ScGaAl₂O₆ in R3m | r²SCAN | cell volume per atom 10.0 Å^3/atom
Ba₃NF₃ in Pm-3m | PET-MAD-S 1.6 (machine-learned potential) | cell volume per atom 24.0 Å^3/atom
Sr₈RuIr₃ in Pm-3m | HISS | cell volume per atom 31.7 Å^3/atom
Mg₂Si in Fm-3m | vdW-DF3-opt2 | cell volume per atom 21.2 Å^3/atom [experiment: volume 21.22 Å³/atom (diffraction)]
Al₄NP₂As in Pmm2 | GGA-PBEsol | cell volume per atom 17.8 Å^3/atom
ZrSn₂ in Fddd | MACE-MPA-0 (machine-learned potential) | cell volume per atom 23.1 Å^3/atom
Sc3InBN5 in Imm2 | r2SCAN+SOC | cell volume per atom 11.4 Å^3/atom
Y4AgZn in P4/mmm | r2SCAN+D3(BJ)+SOC | cell volume per atom 26.5 Å^3/atom
Zr2NbVN4 in P3m1 | TPSS | cell volume per atom 11.0 Å^3/atom
Ca2CN2F2 in P-3m1 | r²SCAN | cell volume per atom 14.2 Å^3/atom
HfTaW₂Si₂ in Fmm2 | r²SCAN | cell volume per atom 15.6 Å^3/atom
Sc₂WN₄ in Fddd | MACE-MPA-0+D3(BJ) (machine-learned potential) | cell volume per atom 12.9 Å^3/atom
CsGaF₄ in P4/mmm | r²SCAN | cell volume per atom 16.2 Å^3/atom
Pt₃Ni₂In in P4/mmm | HSE (remark: doubtful) | cell volume per atom 14.9 Å^3/atom
LaPd2Ga in R-3m | MACE-MPA-0 (machine-learned potential) | cell volume per atom 21.3 Å^3/atom
Y₂TeSeF₂ in C2/m | PET-MAD-S 1.6 (machine-learned potential) | cell volume per atom 22.7 Å^3/atom
TiHg in P4/mmm | r²SCAN | cell volume per atom 18.6 Å^3/atom [experiment: volume 18.29 Å³/atom (diffraction)]
SrCa3Zn2 in P4mm | PET-MAD-S 1.6 (machine-learned potential) | cell volume per atom 32.0 Å^3/atom
Rh in Fm-3m | GGA-PBEsol | cell volume per atom 13.5 Å^3/atom [experiment: volume 13.75 Å³/atom (diffraction)]
TiB in Cmcm | r²SCAN | cell volume per atom 10.6 Å^3/atom [experiment: TiB (Pnma): volume 10.67 Å³/atom (diffraction)]
Sr₂AuCu in Fm-3m | AM05 | cell volume per atom 26.4 Å^3/atom
Ga3In2P4Sb in Cm | r2SCAN+rVV10 | cell volume per atom 23.6 Å^3/atom
MnTiF₆ in R-3 | HSE | cell volume per atom 15.7 Å^3/atom
KLaSTe in R3m | r²SCAN | cell volume per atom 33.8 Å^3/atom